Computed values

Th3P4-type La3S4
functional: revTPSS
stiffness matrix element C33: 128 GPa
stiffness matrix element C44: 34.8 GPa
stiffness matrix element C66: 34.8 GPa

orthorhombic cobalt monophosphide
functional: BEEF-vdW
stiffness matrix element C33: 313 GPa
stiffness matrix element C44: 111 GPa
stiffness matrix element C66: 114 GPa

chalcopyrite-type ZGP
functional: AM05
stiffness matrix element C33: 128 GPa
stiffness matrix element C44: 66.6 GPa
stiffness matrix element C66: 66.5 GPa

ilmenite FeTiO3 [R-3]
functional: HSE06
stiffness matrix element C33: 255 GPa
stiffness matrix element C44: 51.7 GPa
stiffness matrix element C66: 76.8 GPa

Cu2Y [Imma, #74]
functional: vdW-DF2
stiffness matrix element C33: 108 GPa
stiffness matrix element C44: 19.8 GPa
stiffness matrix element C66: 19.5 GPa

orthorhombic zinc monoantimonide
functional: BLYP
stiffness matrix element C33: 65.2 GPa
stiffness matrix element C44: 19.4 GPa
stiffness matrix element C66: 24.5 GPa

spinel zinc chromite
functional: revTPSS
stiffness matrix element C33: 256 GPa
stiffness matrix element C44: 71.1 GPa
stiffness matrix element C66: 71.1 GPa

TmZn [Pm-3m]
functional: rev-vdW-DF2
stiffness matrix element C33: 98.0 GPa
stiffness matrix element C44: 48.1 GPa
stiffness matrix element C66: 48.1 GPa
experiment: C44 52.2 GPa (300 K)

manganese aluminum oxide spinel [Fd-3m, #227]
functional: revPBE+D3
remark: D3 may have made this false
stiffness matrix element C33: 257 GPa
stiffness matrix element C44: 90.3 GPa
stiffness matrix element C66: 90.3 GPa
experiment: C44 124.9 GPa (single crystal, Brillouin scattering)

L12-ordered Pt3Co
functional: revPBE+D3
stiffness matrix element C33: 374 GPa
stiffness matrix element C44: 141 GPa
stiffness matrix element C66: 141 GPa
experiment: C44 102 GPa (L12 ordered (Cu3Au type), single crystal, 300 K, inelastic neutron scattering)

zircon-type terbium vanadate
functional: optB88-vdW
stiffness matrix element C33: 308 GPa
stiffness matrix element C44: 45.7 GPa
stiffness matrix element C66: 15.9 GPa
experiment: C66 13.1 GPa

BiPdGd [F-43m, #216]
functional: PBE0
stiffness matrix element C33: 139 GPa
stiffness matrix element C44: 44.2 GPa
stiffness matrix element C66: 44.2 GPa

chromic oxide [R-3c, #167]
functional: r²SCAN+D4
stiffness matrix element C33: 363 GPa
stiffness matrix element C44: 159 GPa
stiffness matrix element C66: 108 GPa
experiment: C33 362 GPa (single crystal), C44 159 GPa (eskolaite, 298 K)

corundum-type vanadium trioxide
functional: rev-vdW-DF2
stiffness matrix element C33: 354 GPa
stiffness matrix element C44: 136 GPa
stiffness matrix element C66: 85.5 GPa
experiment: C33 332 GPa (trigonal, single crystal, 293 K, ultrasonic), C44 80 GPa (high-temperature metallic phase, 273 K)

lutetium nickel borocarbide [I4/mmm, #139]
functional: vdW-DF2
stiffness matrix element C33: 272 GPa
stiffness matrix element C44: 48.2 GPa
stiffness matrix element C66: 112 GPa
experiment: C33 306.8 GPa (77 K, ultrasonic phase method), C44 59.7 GPa (77 K, ultrasonic phase method), C66 157.1 GPa (77 K, ultrasonic phase method)

stibnite antimony(III) sulfide [Pnma, #62]
functional: HSE06+D3
stiffness matrix element C33: 62.9 GPa
stiffness matrix element C44: 40.2 GPa
stiffness matrix element C66: 13.7 GPa